With MS-PBEl, we obtain for Au4 Ca1 Pd6 Y1 (space group No. 71) a mean density of states in a window of roughly ±0.4 eV centred on EF of 0.536 states/eV per atom.
Calculations on AlB2-type MnB₂ (uniaxial [11̄00] strain of +1.5%) with EV93 yield a mean density of states in a window of roughly ±0.4 eV centred on EF of 0.212 states/eV per atom and a largest atomic spin magnetic moment of 2.671 Bohr magnetons. As measured, unstrained MnB2 (P6/mmm) has an ordered moment of 2.6 μB (powder, for Mn, neutron diffraction).
With OFR2, we obtain for Ag2 In1 Sc3 (space group No. 123) a mean density of states in a window of roughly ±0.4 eV centred on EF of 0.849 states/eV per atom.
With DFT-HSE06, we obtain for Bi2 P6 Sn3 (space group No. 160) (constrained to the Bi₂Sn₃As₆ lattice) a mean density of states in a window of roughly ±0.4 eV centred on EF of 0.188 states/eV per atom.
Calculations on Au8 F6 Se1 (space group No. 148) (constrained to the Au₈SF₆ lattice) with mTASK yield a mean density of states in a window of roughly ±0.4 eV centred on EF of 0.126 states/eV per atom.
With r²SCAN+D3(BJ), we obtain for Hf2 Pt1 Se8 Sn1 (space group No. 10) (uniaxial [100] strain of -1.2%) a mean density of states in a window of roughly ±0.4 eV centred on EF of 0.218 states/eV per atom, an energy difference ΔE with respect to the unstrained lattice of 0.815 meV per atom and a uniaxial tensile stress (negative in compression) of -0.913 GPa.
Calculations on Ta₃AlC₂ MAX phase (at 4 GPa) with DFT (LDA) yield a mean density of states in a window of roughly ±0.4 eV centred on EF of 0.188 states/eV per atom.
Calculations on MgLaZn2In (space group F222) with DFT-r2SCAN yield a mean density of states in a window of roughly ±0.4 eV centred on EF of 0.529 states/eV per atom.
With r²SCAN+D3(BJ), we obtain for Ag1 C4 N4 Pt1 (space group No. 63) a mean density of states in a window of roughly ±0.4 eV centred on EF of 0.280 states/eV per atom.
With DFT-PBEsol, we obtain for Sc6Bi2SbS3 (space group C2/m) a mean density of states in a window of roughly ±0.4 eV centred on EF of 0.537 states/eV per atom.
With DFT-PBEsol, we obtain for Au2 Pt3 Rh3 Zn4 (space group No. 139) (uniaxial [001] strain of -1.6%) a mean density of states in a window of roughly ±0.4 eV centred on EF of 0.716 states/eV per atom, an energy difference ΔE with respect to the unstrained lattice of 0.603 meV per atom and a uniaxial tensile stress (negative in compression) of -0.766 GPa.
Calculations on As1 Nb3 P5 Ta2 V1 (space group No. 8) with vdW-DF3-opt2 yield a mean density of states in a window of roughly ±0.4 eV centred on EF of 0.303 states/eV per atom.
With DFT-r2SCAN, we obtain for Ag2 Cd1 Ir4 Mg5 (space group No. 139) a mean density of states in a window of roughly ±0.4 eV centred on EF of 0.333 states/eV per atom, a highest zone-center phonon frequency of the computed cell of 342.4 1/cm and a ΔE_mix vs. P4/mmm Mg₃Ir₂Ag and P4/mmm Cd₃Ir₂Ag of 19.87 meV per atom.
With DFT-HSE06, we obtain for Fr1 H2 Pd1 (space group No. 63) a mean density of states in a window of roughly ±0.4 eV centred on EF of 0.155 states/eV per atom.
Calculations on RhSi2 (space group I4/mcm) with DFT (LDA) yield a mean density of states in a window of roughly ±0.4 eV centred on EF of 0.314 states/eV per atom.
With DFT-r2SCAN, we obtain for Ag1 Eu1 Mg2 (space group No. 63) a mean density of states in a window of roughly ±0.4 eV centred on EF of 1.675 states/eV per atom, a spin polarisation near the Fermi level of 70.15 %, a modulus of rigidity (Hill average) of 20.88 GPa, a Young's modulus (Voigt–Reuss–Hill average) of 52.94 GPa, a highest zone-center phonon frequency of the computed cell of 223.1 1/cm and a largest atomic spin magnetic moment of 6.936 Bohr magnetons.
Calculations on Ge5 Pb3 (space group No. 25) with HSE12s yield a mean density of states in a window of roughly ±0.4 eV centred on EF of 0.152 states/eV per atom.
Calculations on In1 Pd1 Pt1 Sc1 (space group No. 44) with LAK yield a mean density of states in a window of roughly ±0.4 eV centred on EF of 0.454 states/eV per atom.
Calculations on CuAl (space group P2/m) with MS-B86bl yield a mean density of states in a window of roughly ±0.4 eV centred on EF of 0.264 states/eV per atom.
Calculations on B2 ScAg with DFT (LDA) yield a mean density of states in a window of roughly ±0.4 eV centred on EF of 1.060 states/eV per atom.
Calculations on C1 Fe1 N2 (space group No. 166) (constrained to the MnCN₂ lattice) with r²SCAN+rVV10 (remark: doubtful: the run may have ended in a false, metastable or unconverged electronic or spin state) yield a mean density of states in a window of roughly ±0.4 eV centred on EF of 0.490 states/eV per atom.
Calculations on hexagonal TaB₂ with N12 yield a mean density of states in a window of roughly ±0.4 eV centred on EF of 0.342 states/eV per atom.
Calculations on Ag1 Ca10 Cu1 (space group No. 139) (+2.4% (110) biaxial strain) with HISS yield a mean density of states in a window of roughly ±0.4 eV centred on EF of 0.793 states/eV per atom, an energy difference ΔE with respect to the unstrained lattice of 6.170 meV per atom and a mean in-plane stress (negative in compression) of 0.996 GPa.
Calculations on In2 Mg6 Sr1 (space group No. 123) with BLYP yield a mean density of states in a window of roughly ±0.4 eV centred on EF of 0.451 states/eV per atom and a highest zone-center phonon frequency of the computed cell of 217.4 1/cm.